Simulation summary

GePb₂Se₃ (space group P3̄m1), +1% biaxial strain in the (10-10) plane, other dimensions held by PBE (remark: doubtful: so small a gap may close between the k-points) -> theoretical band gap 0.1 eV
Fe2AsI, sheet, +0.5% uniaxial strain in its plane, at right angles to a shortest lattice vector by PBE -> theoretical band gap 0.0 eV
ordered Sn₀.₅Ge₀.₅O₂ (space group Pnc2) by LDA -> theoretical band gap 0.9 eV
VGeSi (space group F222) by revPBE -> theoretical band gap 0.0 eV
CN₂Sr₆Te (space group P4/mmm), at 6 GPa by HSE06 -> theoretical band gap 0.7 eV
MgCd2Zn5Se8 (space group P3m1) by HSEsol -> theoretical band gap 1.8 eV
AuPdSn₂ (space group P3̄m1) by LDA -> theoretical band gap 0.0 eV
ordered W₀.₅Mo₀.₅S₂ (space group P6̄m2), -3% biaxial strain in the (0001) plane by LDA -> theoretical band gap 0.8 eV [experiment: unstrained W0.5Mo0.5S2 (alloy, P63/mmc): band gap 1.4 eV (photoluminescence at ambient conditions)]